crystal, space group, system, theory, result, lab value
Ge₃SiS₈, C2, -, DD-RSH-CAM with spin-orbit coupling, computed lowest direct band-to-band transition energy minus band gap in DD-RSH-CAM 0.00 eV, -
Ac3SbO3, Pnma, -, DFT-r2SCAN, G 32 GPa; modulus of elasticity in tension 85 GPa, -
K4Te3S3, P1, (100) surface, r2SCAN+rVV10, surface energy σ 0.30 J m-2, -
GaAlGeSiAs2, P3m1, -, r2SCAN+rVV10, G 51 GPa; modulus of elasticity in tension 125 GPa, -
TiSiC₂, P3m1, -, DFT-r2SCAN, net spin moment 0.00 μB per atom, -
InSi₂P (011), P2₁/m, -, r2SCAN+rVV10, surface energy σ 1.22 J m-2, -
Ga₂Te₅, I4/m, -, HSE06+D3, computed band gap Eg 1.28 eV, "Ga2Te5 (I4/m): smallest direct gap 1.36 eV (film, optical absorption corrected for scattering)"
enargite-type Cu₃PS₄, -, -, r2SCAN+rVV10, ρ 4.29 g/cm³; energy above the lowest-energy combination of other phases -70 meV per atom; atomisation energy per atom 3.91 eV per atom, -
MgWSiO6, P312, "temperature: 300, grain: 20", Boltzmann equation in r2SCAN, "average lattice thermal conductivity at room temperature from the Boltzmann transport equation with r2SCAN 18.21 W m-1 K-1; lattice thermal conductivity along the least conductive direction at room temperature (BTE, r2SCAN) 16.27 W m-1 K-1; ratio of largest to smallest principal lattice thermal conductivity at room temperature from the phonon Boltzmann equation at the r²SCAN level 1.36; r2SCAN Boltzmann-equation mean phonon linewidth relative to frequency at room temperature 1.08 %; wave-like tunneling fraction of the lattice thermal conductivity at room temperature from the Boltzmann transport equation with r2SCAN 2.07 %; average lattice thermal conductivity at room temperature for a grain size of 20 nm (r2SCAN) 6 W m-1 K-1", -
Ga3Mo2Se7, P-6, -, DD-r2SCANH with spin-orbit coupling, offset of the lowest direct gap above the band gap computed with DD-r²SCANH 0.06 eV, -
KAcTe2, P63/mmc, -, r2SCAN+rVV10, net spin moment 0.00 μB per atom, -
Pb₂Ac₂O₇, Fd3̄m, -, DFT-r2SCAN, net spin moment 0.00 μB per atom, -
Y₂Te₃S₂ (110), Cmcm, -, DFT-r2SCAN, work function Φ 5.24 eV, -
La₃SnO, Pm3̄m, -, "the Boltzmann equation for a metal (on r2SCAN's electron-phonon coupling, with PBEsol's spin-orbit correction)", "electron mean free path λ (300 K) 2.7 nm; phonon contribution to the electrical resistivity at room temperature 43.87 uOhm cm; 300 K resistivity of 8-nm-wide square nanowires from r2SCAN, corrected for spin-orbit interaction where applicable 52.8 uOhm cm; electron transport relaxation time τtr at room temperature (Drude model, r2SCAN, incl. any SOC correction) 5.1 fs; r2SCAN electrical resistivity anisotropy ratio (max/min, including any SOC correction) 1.00; electrical resistivity due to phonon scattering at room temperature in the direction of highest conductivity (r²SCAN plus any spin-orbit coupling correction) 43.87 uOhm cm", -
SrMgI₄, Pnma, -, r2SCAN+rVV10, volume 43.9 A^3/atom, -
delafossite AgCrO2, R-3m, -, DFT-r2SCAN, enthalpy of formation -1.67 eV per atom, -